Simulation summary

Pd4Cu2AgH3 (I4mm) by r²SCAN+rVV10 => shear elastic modulus 48 GPa, elastic modulus 131 GPa
ZnCoO2 (Pmc21, orthorhombic) by r²SCAN+U => shear elastic modulus 38.2 GPa, elastic modulus 106 GPa
Ti3O5 (C2/m, monoclinic) by r²SCAN => shear elastic modulus 96 GPa, elastic modulus 247 GPa
ThV4O12 (Pbcn, orthorhombic) by r²SCAN => shear elastic modulus 20 GPa, elastic modulus 46 GPa
1T-LiTiS2 (P-3m1, trigonal) by r²SCAN => shear elastic modulus 47 GPa, elastic modulus 113 GPa
TiN2 (P-6m2, hexagonal) by r²SCAN => shear elastic modulus 56 GPa, elastic modulus 157 GPa
Mn4Fe3Co8Al (Pm-3m, cubic) by r²SCAN => shear elastic modulus 123 GPa, elastic modulus 304 GPa
Cu2MgO4 (P2/c, monoclinic) by r²SCAN => shear elastic modulus 50 GPa, elastic modulus 127 GPa
NdAc3Be4O10 (P1) by r²SCAN => shear elastic modulus 78 GPa, elastic modulus 198 GPa
Ag2BiZn2AlTe2O12 (I41/acd, tetragonal) by r²SCAN => shear elastic modulus 49 GPa, elastic modulus 130 GPa
AlSiS3 (P-31m, trigonal) by r²SCAN+rVV10 => shear elastic modulus 23 GPa, elastic modulus 58 GPa
Ca2LaTaO6 (P21, monoclinic) by r²SCAN => shear elastic modulus 66 GPa, elastic modulus 171 GPa
Al7BN8 (P3m1) by r²SCAN => shear elastic modulus 140 GPa, elastic modulus 346 GPa
Sn16O31 (Fmm2, orthorhombic) by r²SCAN => shear elastic modulus 86 GPa, elastic modulus 222 GPa
InS (C2/m, monoclinic) by r²SCAN => shear elastic modulus 17 GPa, elastic modulus 42 GPa
YBi3Te6 (R-3m, rhombohedral) by r²SCAN+rVV10 => shear elastic modulus 17 GPa, elastic modulus 43 GPa
V2Os7C (P-3m1, trigonal) by r²SCAN => shear elastic modulus 228 GPa, elastic modulus 570 GPa
KLaP2Se6 (P21/c, monoclinic) by r²SCAN+rVV10 => shear elastic modulus 13 GPa, elastic modulus 33 GPa
TlLa2NbMo2O12 (P-1, triclinic) by r²SCAN => shear elastic modulus 22 GPa, elastic modulus 59 GPa
BaCaHg4 (P6/mmm, hexagonal) by r²SCAN => shear elastic modulus 11 GPa, elastic modulus 29 GPa
HfBi6Te2 (P-3m1, trigonal) by r²SCAN+rVV10 => shear elastic modulus 15 GPa, elastic modulus 39 GPa
CoNi6Cu (P4/mmm) by r²SCAN => shear elastic modulus 99 GPa, elastic modulus 256 GPa
Mg3Al4N6 (P-3m1) by r²SCAN => shear elastic modulus 95 GPa, elastic modulus 237 GPa
Mg3WO6 (P21/c, monoclinic) by r²SCAN+U => shear elastic modulus 89 GPa, elastic modulus 224 GPa
Mg8Ni5O14 (P-1, triclinic) by r²SCAN+U => shear elastic modulus 110 GPa, elastic modulus 270 GPa
AlB2-type HfB2 by r²SCAN+rVV10 => shear elastic modulus 256 GPa, elastic modulus 578 GPa; vs expt.: shear modulus = 223 GPa (ceramic), Young's modulus = 500 GPa (polycrystal)
Nd2PdPtO5 (Pna21) by r²SCAN => shear elastic modulus 32 GPa, elastic modulus 86 GPa
tetragonal BiOI (P4/nmm, tetragonal) by r²SCAN+rVV10 => shear elastic modulus 22 GPa, elastic modulus 56 GPa
Nb4RuGe3 (I4/mcm, tetragonal) by r²SCAN => shear elastic modulus 91 GPa, elastic modulus 237 GPa
Sr4TiNb3O12 (P4/mmm) by r²SCAN => shear elastic modulus 98 GPa, elastic modulus 251 GPa
Rb10Ag3O4 (R-3m) by r²SCAN+rVV10 => shear elastic modulus 10 GPa, elastic modulus 26 GPa
Mg2NiO3 (P63/mmc, hexagonal) by r²SCAN+U => shear elastic modulus 119 GPa, elastic modulus 293 GPa